Simulation summary

Crystal & Symmetry & Case & Theory & Remark & Calculated largest energy gap near the Fermi level [eV] & Calculated gap between the highest occupied and lowest unoccupied levels [eV] & lab value \\
\hline
K$_2$Se$_3$ & Cc, No. 9 & - & DFT-PBEsol & - & 0.651 & 0.651 & - \\
ZrGeO$_4$ & I4$_1$/a, No. 88 & - & PBEsol0 & - & 6.500 & 6.500 & - \\
Cd$_2$ZnSeSTe & Pmm2, No. 25 & - & DFT-PBE & - & 0.443 & 0.443 & - \\
cubic SrF$_2$ & - & - & HSE06@PBE & - & 9.136 & 9.136 & - \\
Hf4S7O & P1 & Cl substituting for S (site 2 of 7), 7.14% Cl & LAK & - & 1.648 & 0.000 & - \\
HfZrGe2O8 & I-4 & - & B3LYP & - & 5.970 & 5.970 & - \\
InGaO$_3$ & R32, No. 155 & neutral Ga-on-In antisite defect ($\mathrm{Ga_{In}}$), 40-atom cell & PBE+D3(BJ) & - & 1.333 & 1.333 & undoped InGaO3 (β-Ga2O3 type, C2/m): band gap = 3.3 eV (approximate) \\
Cu6As2P3Br3 & R3 & - & DFT-HSE06 & - & 1.177 & 1.177 & - \\
Bi2Te2Se & R3m & - & HSE06@PBE & - & 0.802 & 0.802 & Bi2Te2Se (R-3m): band gap = 0.3 eV \\
3R-CuAlO$_2$ & - & substitutional Zn impurity at the Cu site ($\mathrm{Zn_{Cu}}$), 1 in 7 & PW91 & - & 1.043 & 0.000 & - \\
ZrO2 & P42/nmc & Y substituting for Zr, 1 in 8 & DFT (LDA) & - & 4.056 & 0.000 & undoped ZrO2 (tetragonal, P42/nmc): band gap = 5.8 eV \\
Na$_2$LiN$_3$O$_6$ & Cm, No. 8 & - & HSE06@PBE & - & 4.099 & 4.099 & - \\
fluorite CaF$_2$ & - & neutral missing Ca atom ($\mathrm{v_{Ca}}$), 48-atom cell & DFT (LDA) & - & 7.216 & 0.000 & undoped CaF2 (Fm-3m): band gap = 12.0 eV (298 K) \\
WMoSe$_2$Te$_2$ & P-6m2, No. 187 & under -0.75% of biaxial strain in the (0001) plane (on the ordered crystal's own axes) & HSE03 & - & 0.706 & 0.706 & - \\
SrCaTi$_2$O$_6$ & I-42m, No. 121 & - & RPBE & - & 2.203 & 2.203 & - \\
Sr4Te3S & Pm-3m & - & DFT-PBEsol & - & 1.691 & 1.691 & - \\
Cu2AlGaS4 & I-4 & neutral Cu vacancy (site 2 of 2), 32-atom cell & PBE+D3(BJ) & doubtful: the moment doesn't fit the electron count, so bands are partly filled on this k-mesh & 1.485 & 0.000 & - \\
Ge3Si3N8 & Pm & S substituting for N (site 6 of 8), 1 in 16 & rSCAN & - & 2.487 & 0.000 & - \\
InAl$_2$N$_3$ & Cm, No. 8 & substitutional C impurity at the N site ($\mathrm{C_{N}}$) (site 2 of 6), 1 in 18 & PBE0+D3(BJ) & doubtful & 1.850 & 1.850 & - \\
MgZn$_3$O$_4$ & P3m1, No. 156 & - & vdW-DF & - & 1.501 & 1.501 & Mg0.25Zn0.75O (alloy, wurtzite, P63mc): band gap = 3.8 eV (film, 300 K, optical absorption) \\
α-GeTe & R3m, No. 160 & neutral O interstitial ($\mathrm{O_{i}}$), 32-atom cell & DFT-PBEsol & - & 0.414 & 0.414 & undoped GeTe (R3m): optical gap = 0.5 eV \\
Li$_4$Zn$_4$AsP$_3$ & P-43m, No. 215 & substitutional C impurity at the As site ($\mathrm{C_{As}}$), 1 in 4 & PBEsol+D3 & - & 1.025 & 0.000 & - \\
Ga$_2$SeS & P-6m2, No. 187 & neutral missing Ga atom ($\mathrm{v_{Ga}}$) (next to 1 Ga and 3 S), 32-atom cell & PBE+D3(BJ) & doubtful: the moment doesn't fit the electron count, so bands are partly filled on this k-mesh & 0.568 & 0.000 & - \\
Al$_3$B$_5$N$_8$ & Cm, No. 8 & - & DFT-HSE06 & - & 4.651 & 4.651 & - \\